Calculated properties

TiTa₈AlC₆ (space group P6̄m2) | PBE | softest optical mode frequency at q = 0 (negative if unstable): -80.60 1/cm
In₂Al₂GaSb₅ (space group C2) | PBE (remark: doubtful: the gap is so narrow that the bands may be inverted) | electron effective mass: 0.02 m0
Zn₂NBr, freestanding sheet | WC (remark: doubtful) | CBM depth below vacuum: 3.76 eV
Pb₃SiS₈ (space group R3̄m), ε_biax = +0.8% in the (0001) plane | PBEsol | mean density of states in a window of roughly ±0.4 eV centred on E_F: 0.302 states/eV per atom
VReS₃Se (space group P3m1) | PBE+D3(BJ) | magnetic moment per atom: 0.16 Bohr magnetons per atom
CdGa₂O₄ (space group R3m) | PBEsol (remark: without LO-TO splitting) | highest phonon wavenumber at q = 0 (without LO–TO splitting): 669 1/cm
Pb₂ZnSSe₂ (space group Cm) | GLLB-SC (remark: doubtful) | harmonic average of the effective mass of holes over crystal directions: 0.495 m0
WTiMo₂Te₈ (space group Pm) | rev-vdW-DF2 | mean density of states in a window of roughly ±0.4 eV centred on E_F: 0.506 states/eV per atom
ZrAs (space group P6₃/mmc), NiAs-type input structure | PET-OMat-S (machine-learned potential) | ΔE_f: -1.11 eV atom⁻¹
LiBiSe₂ (space group R3̄m) | PBEsol (remark: without LO-TO splitting) | highest phonon wavenumber at q = 0 (without LO–TO splitting): 230 1/cm
LaGd3S6 (space group P3m1) | HSEsol | calculated E_gap: 2.53 eV
Mn2SeTe (space group P-6m2) | rev-vdW-DF2 | maximum local spin moment: 3.939 Bohr magnetons
trigonal BaSi₂ | rSCAN | mean density of states in a window of roughly ±0.2 eV centred on E_F: 0.299 states/eV per atom | average Fermi velocity: 5.738 10⁵ m/s
W2CrReO12 (space group Imm2) | PBEsol | density: 6.162 g/cm³ | ⟨d_NN⟩: 1.785 angstrom | lattice parameter a: 7.392 angstrom | unit cell dimension b: 7.409 angstrom | cell parameter along the c axis: 7.852 angstrom | mean Re-site bond distance (CN = 5): 1.838 angstrom
BaGa2 (space group P6/mmm), on the lattice of CaGa2 | PBEsol | ⟨d_NN⟩: 2.728 angstrom | mean Ba-site bond distance (CN = 12): 3.184 angstrom
Ni2ZnTi (space group Fm-3m) | r2SCAN | mean density of states in a window of roughly ±0.2 eV centred on E_F: 0.703 states/eV per atom | average Fermi velocity: 3.794 10⁵ m/s | arithmetic mean of the Voigt and Reuss shear moduli: 57.22 GPa | Young's modulus E in the Hill approximation: 155.0 GPa | elastic stiffness c11: 208.1 GPa | elastic stiffness c12: 162.9 GPa
Mn₂GaB₂ (space group Cmmm) | PBE | mean density of states in a window of roughly ±0.2 eV centred on E_F: 0.595 states/eV per atom | electron spin polarization in an energy window around E_F: 29.27 % | maximum local spin moment: 0.354 Bohr magnetons
Al₃As₂Sb (space group Imm2) | PBEsol | transverse sound velocity v_t of the polycrystalline aggregate: 3.000 km/s | θ_D from elastic constants: 340.3 K
ordered W₀.₅Mo₀.₅Se₂ (space group P6̄m2), ε_biax = +1.5% in the (0001) plane | TASK | calculated direct band gap: 1.326 eV [observed: unstrained W0.5Mo0.5Se2 (alloy, P63/mmc): smallest direct gap = 1.6 eV (80 K, reflectance)]
Ba₂InNbO₆ (space group P4/mmm) | PBE0+D3(BJ)-ATM | calculated direct band gap: 3.484 eV
HfMo₃N₄ (space group P4/mmm) | PBEsol | density: 10.53 g/cm³ | ⟨d_NN⟩: 2.127 angstrom | lattice parameter a: 3.080 angstrom | cell parameter along the c axis: 8.683 angstrom | mean Mo-site bond distance (CN = 6): 2.172 angstrom
BAl5N6 (space group R32) | PBE | calculated E_gap: 3.54 eV
Ba₃NiRuO₆ (space group C2/c) | PBE+U | lattice parameter a: 9.394 angstrom | unit cell dimension b: 10.16 angstrom | cell parameter along the c axis: 7.238 angstrom | interaxial angle β in the conventional cell: 93.30 degrees
PbZn₂SeTe₂ (space group Cm) | SevenNet-0 (machine-learned potential) | arithmetic mean of the Voigt and Reuss shear moduli: 7.92 GPa | Young's modulus E in the Hill approximation: 21.61 GPa | Poisson's ratio (Voigt–Reuss–Hill average): 0.364 | polycrystalline longitudinal sound velocity: 2.523 km/s | transverse sound velocity v_t of the polycrystalline aggregate: 1.166 km/s | θ_D from elastic constants: 123.2 K